Calculated properties

crystal, space group, system, measured, functional, remark, result
Mg5Cd3Se8, P222, -, -, PET-MAD-S 1.6 (machine-learned potential), -, formation energy -1.21 eV/atom
cubic Hf₃InN₄, Pm3̄m, -, -, MACE-MPA-0 (machine-learned potential), -, shear modulus (Hill average) 104.3 GPa; Young's modulus (Hill average) 276.5 GPa; elastic constant C11 444.2 GPa; elastic constant C12 174.3 GPa; elastic constant C44 87.69 GPa; Poisson's ratio (Hill average) 0.326
TaNbV2O10, Pm, -, -, GGA-PBE, -, formation energy -2.52 eV/atom
PtTi3GeSi3, Pm, -, -, GGA-PBE, -, density of states at the Fermi level 0.689 states/eV per atom
tetragonal SrTiO₃, P4mm, 10 GPa, SrTiO3 (Pm-3m) at ambient pressure: volume 11.91 Å³/atom (diffraction), PBE+SOC, -, volume 11.6 Å³/atom
orthorhombic ordered PbZr₀.₅Ti₀.₅O₃, Pmm2, -, -, GGA-PBEsol, doubtful, hole mass (harmonic mean over directions) 0.509 m_e
hexagonal MoSSe, P6̄m2, 1 GPa, "MoSSe (Janus 1H monolayer, P3m1): optical gap 1.75 eV (monolayer, 77 K, photoluminescence)", MS2, -, calculated band gap 0.70 eV
orthorhombic ScPb₂TaO₆, Pmm2, -, -, SevenNet-0 (machine-learned potential), -, formation energy -2.40 eV/atom